First-principles data

Calculations on CdGa2S4 (I-4) with LDA yield a ΔEf of -0.77 eV/atom. With r²SCAN, we obtain for In3AlN4 (Pm) (+1.5% biaxial strain in the (100) plane) an a of 5.497 angstrom, a length of lattice vector b of 3.471 angstrom, a lattice constant c of 6.061 angstrom, a theoretical density of 6.138 g/cm³, an average nearest-neighbor distance of 2.034 angstrom and a shortest N nearest-neighbour distance of 1.886 angstrom. With PET-OMAD-S+D3(BJ) (machine-learned potential), we obtain for Ge2SiN4 (Pm) (-1% uniaxial strain along [010]) a strain energy Es of 1.421 meV/atom and a longitudinal stress in uniaxial tension (+) or compression (−) of -3.953 GPa. Calculations on hexagonal GdCuAl (P6₃/mmc) with PET-OMat-S (machine-learned potential) yield a volume per atom of 20.3 Å³ per atom. With MACE-MPA-0 (machine-learned potential), we obtain for trigonal Mg₃SeTe₂ (P3m1) a lowest zone-centre optic mode frequency (negative when imaginary) of 32.01 1/cm. With LDA, we obtain for BaSrZrTiO6 (Pmm2) a theoretical density of 5.853 g/cm³, an average nearest-neighbor distance of 2.092 angstrom, an a of 5.642 angstrom, a length of lattice vector b of 5.650 angstrom, a lattice constant c of 4.095 angstrom and an avg. NN distance at the Zr site (6 neighbors) of 2.060 angstrom. With PBE, we obtain for orthorhombic BaSrZrSnO₆ (Pmmm) (remark: doubtful: it includes the strain energy of another functional's geometry) a ΔEf of -2.67 eV/atom. With GFN1-xTB (tight binding), we obtain for monoclinic In₆GaAlP₈ (Pm) a lowest zone-centre optic mode frequency (negative when imaginary) of 40.08 1/cm. Calculations on Ba2MgTe3 (P-6) with PBE yield a volume per atom of 52.0 Å³ per atom. With GFN1-xTB (tight binding), we obtain for monoclinic GeSi₃C₄ (Cm) (+3% shear strain between [001] and [010]) a strain energy Es of 4.230 meV/atom and a τ_shear of 3.912 GPa. Calculations on PbTi2SnO6 (P4/mmm) (at 6 GPa) with TPSS (remark: doubtful) yield an electron band mass of 0.65 m_0. With PBEsol, we obtain for calcite-type VBO3 (R-3c) (-2.4% biaxial strain in the (0001) plane) a volume per atom of 8.6 Å³ per atom. As measured, unstrained VBO3 (R-3c) has a volume of 8.64 Å³/atom (diffraction). With PBEsol, we obtain for NaAuCl2 (Amm2) (at 2 GPa) a length of lattice vector b of 3.551 angstrom, a theoretical density of 6.060 g/cm³, an average nearest-neighbor distance of 2.638 angstrom, a shortest Na nearest-neighbour distance of 2.677 angstrom and a volume change of -7.122 %. With r²SCAN, we obtain for cubic BaSrHf₂O₆ (Fm3̄m) (remark: doubtful: it includes the strain energy of another functional's geometry) a ΔE relative to the P4/mmm ordered structure (33% unlike pairs) of 3.789 meV/atom. With HSE06@PBE, we obtain for Cs2Au2I3Cl3 (Fmm2) (+2.4% uniaxial strain along [001]) a calculated Eg^dir of 0.991 eV. With vdW-DF-C09, we obtain for orthorhombic WVC₂ (Pmm2) a volume per atom of 9.8 Å³ per atom.